r²SCAN run on Nb3B4 (Immm), -1% biaxial strain in the (100) plane finished: volume = 10.3 Å³ per atom; vs expt.: unstrained Nb3B4 (Immm): volume 10.97 Å³/atom (diffraction)
GGA-PBEsol run on tetragonal Al5As4Sb (I-4) finished: volume = 24.1 Å³ per atom
r²SCAN-L run on cubic In2PdRh (Fm-3m) finished: volume = 17.3 Å³ per atom
r²SCAN run on orthorhombic CuSrTe2 (Cmcm) finished: volume = 32.5 Å³ per atom
LDA run on CdHg4SeTe4 (Imm2) finished: volume = 31.5 Å³ per atom
HSE06 run on rhombohedral AlGaIn3N5 (R3m), -0.75% uniaxial strain along [11-20] finished: volume = 13.6 Å³ per atom
HSE06 run on triclinic MoPbSe4 (P-1) finished: volume = 26.3 Å³ per atom
PET-OMat-S (machine-learned potential) run on orthorhombic Fe8MnPt (Cmmm) finished: volume = 12.3 Å³ per atom
r²SCAN run on monoclinic B3N4Sb (Cm) finished: volume = 9.9 Å³ per atom
r²SCAN run on trigonal Al4Bi3In2P3 (P3m1) finished: volume = 27.7 Å³ per atom
GGA-PBEsol run on hexagonal AgSiY (P6_3/mmc) finished: volume = 20.0 Å³ per atom
GGA-PBEsol run on tetragonal AlCo2Ti (P4/mmm) finished: volume = 12.0 Å³ per atom
GGA-PBEsol run on orthorhombic Br4Na2Zn (Cmmm), +1% biaxial strain in the (001) plane finished: volume = 28.2 Å³ per atom; vs expt.: unstrained Br4Na2Zn (Pnma): volume 29.81 Å³/atom (diffraction)
r²SCAN run on rhombohedral PdPt2Sb2 (R-3m), -1% uniaxial strain along [11-20] finished: volume = 19.9 Å³ per atom
GGA-PBEsol run on CrMn8 (I4/mmm) finished: volume = 10.5 Å³ per atom
r²SCAN run on trigonal Cd4Hg2S3Se3 (P3m1) finished: volume = 27.4 Å³ per atom
GGA-PBEsol run on tetragonal Bi3FeLa2Rh4 (P-4m2) (remark: not the ground state) finished: volume = 21.4 Å³ per atom
r²SCAN run on Cu2ZnSiSe4 (Pmn21), at 1 GPa finished: volume = 20.9 Å³ per atom
r²SCAN run on tetragonal Al5MgSc4 (P4/mmm), -1.5% biaxial strain in the (001) plane finished: volume = 19.0 Å³ per atom
OFR2 run on LiHf2Cl6 (P-31m), at 2 GPa finished: volume = 19.9 Å³ per atom
r²SCAN-L run on ScZr2Au3Al3 (Amm2), +1% biaxial strain in the (001) plane finished: volume = 18.8 Å³ per atom
MACE-MPA-0 (machine-learned potential) run on cubic AlCoMn2 (F-43m), -0.75% biaxial strain in the (110) plane finished: volume = 11.6 Å³ per atom
revPBE0 run on double perovskite La2LiO6Ta, at 3 GPa finished: volume = 12.8 Å³ per atom
HSE06 run on tetragonal FeLa2P3Rh4 (P-4m2) finished: volume = 16.8 Å³ per atom